Simulation summary

Within PET-MAD-S 1.6 (machine-learned potential), ordered ZnSi0.75Ge0.25N2 in P1 is found to have a polycrystalline shear wave velocity of 4.729 km s⁻¹ and a θD from the mean sound velocity of 713.2 K.
AgHg2GaTe4 in I-42m was studied in HSE06, where its average volume per atom equals 33 Å³/atom.
Within PBEsol, BaCu3In in I4mm (remark: without LO-TO splitting) is found to have a maximum zone-center phonon frequency (no LO-TO splitting) of 179 cm-1.
Within MEAM (force field), NiMn in R-3m is found to have an average volume per atom of 12 Å³/atom. Experimentally, NiMn (P4/mmm) has a volume of 11.89 Å³/atom (diffraction).
Within HSE06, SnTe2 (tin ditelluride) in Pnnm is found to have a density of states within about 0.2 eV of the Fermi energy of 0.142 states/eV per atom.
3C-carborundum in F-43m was studied in HSE06, where its computed energy band gap equals 2.4 eV. In experiments on it, the band gap is 2.39 eV (3C).
Hf2Ru6C in Fm-3m was studied in PBEsol, where its Poisson's ratio (Hill) equals 0.296, its longitudinal sound speed in the polycrystalline material equals 5.870 km s⁻¹, its polycrystalline shear wave velocity equals 3.157 km s⁻¹ and its θD from the mean sound velocity equals 437.3 K.
TlGaCl2F4 in C2/m was studied in r²SCAN (remark: doubtful: the cell and its end members may not have kept one structure), where its mixing enthalpy with respect to R-3 TlGaF6 and R-3 TlGaCl6 equals 17.01 meV atom⁻¹.
Within r²SCAN, Ba2AuCu in R3m (-1.2% uniaxial strain along [1-100]) is found to have an average transverse strain of 0.381 %.
Cu2As in P4/nmm was studied in LDA, where its density of states within about 0.2 eV of the Fermi energy equals 0.340 states/eV per atom.
SrLi2S2 in P-3m1 was studied in LDA, where its softest optical mode frequency at q = 0 (negative if unstable) equals 164.1 cm-1.
LuScAsTe in R3m was studied in HSE06, where its density of states within about 0.2 eV of the Fermi energy equals 0.413 states/eV per atom and its Fermi-surface average of vF equals 4.643 10⁵ m/s.
ordered Hf0.25Zr0.75TaN in I4mm was studied in PBEsol, where its softest optical mode frequency at q = 0 (negative if unstable) equals 110.0 cm-1.
Within SevenNet-l3i5 (machine-learned potential), RbCd2BO3Br2 in R32 is found to have a bulk modulus K of 21 GPa.
SnGe2As3 in Cm was studied in optB88-vdW, where its mixing enthalpy with respect to C2/m GeAs and C2/m SnAs equals 14.15 meV atom⁻¹.
Mg3ZrTi2Pd6 in Immm was studied in r²SCAN (remark: without LO-TO splitting), where its maximum zone-center phonon frequency (no LO-TO splitting) equals 296 cm-1.
Within optPBE-vdW, PbGe2 in I4_1/amd is found to have an average volume per atom of 31 Å³/atom.
Within MACE-MPA-0 (machine-learned potential), ordered Hg0.25Zn0.75S0.25Se0.75 in P3m1 is found to have a bulk modulus K of 53 GPa.
Within HSE06, BaMgCu2 in R-3m is found to have a computed energy band gap of 0.0 eV.
Within r²SCAN, MgTiTeO6 in P312 (remark: without LO-TO splitting) is found to have a maximum zone-center phonon frequency (no LO-TO splitting) of 687 cm-1.
Hf3N4 (trihafnium tetranitride) in C2/m was studied in PET-OMAD-S (machine-learned potential), where its modulus of rigidity (Hill average) equals 126.5 GPa, its E_VRH equals 314.1 GPa, its Poisson's ratio (Hill) equals 0.241, its longitudinal sound speed in the polycrystalline material equals 5.832 km s⁻¹, its polycrystalline shear wave velocity equals 3.407 km s⁻¹ and its θD from the mean sound velocity equals 480.0 K.
Within PBEsol, YbMg2Sb2 in P-3m1 is found to have a softest optical mode frequency at q = 0 (negative if unstable) of 82.87 cm-1.
half-Heusler titanium cobalt antimonide in F-43m (-0.75% biaxial strain in the (001) plane) was studied in PET-MAD-S 1.6 (machine-learned potential), where its E(ε) − E(0) equals 1.967 meV atom⁻¹ and its average in-plane normal stress (+ tensile, − compressive) equals -2.491 GPa.
TiWMoIr in F-43m was studied in TPSS, where its formation energy from the elements equals -0.3 eV/atom.
CdSiCl6 in R-3 was studied in PET-MAD-S 1.6+D3(BJ) (machine-learned potential), where its average volume per atom equals 22 Å³/atom.
Within PET-OMAD-S+D3(BJ) (machine-learned potential), ordered SiS0.5Te1.5 in Cm is found to have a formation energy from the elements of -0.1 eV/atom.
Hf2Ti2BiSb in I4mm was studied in r²SCAN, where its average volume per atom equals 21 Å³/atom.
Within PBEsol, Y2Rh2Sb in Immm is found to have a bulk modulus K of 122 GPa.
ScVB4 in P6/mmm was studied in PET-OMAD-S (machine-learned potential), where its C44 equals 216.4 GPa, its Poisson's ratio (Hill) equals 0.125, its longitudinal sound speed in the polycrystalline material equals 10.62 km s⁻¹, its polycrystalline shear wave velocity equals 6.953 km s⁻¹ and its θD from the mean sound velocity equals 1106 K.
Within BEEF-vdW, InBiS in C2/m is found to have an average volume per atom of 34 Å³/atom.
ordered BaSe0.25S0.5Te0.25 in Pmmm was studied in PBEsol, where its formation energy from the elements equals -2.0 eV/atom.
Within r²SCAN, Al5PAsSb3 in R3m is found to have a crystal density of 3.838 g cm⁻³, an average nearest-neighbor distance of 2.519 Å, a cell parameter a of 4.197 Å, a cell parameter along the c axis of 51.56 Å and an average nearest-neighbor distance at the 4-coordinate Al site of 2.575 Å.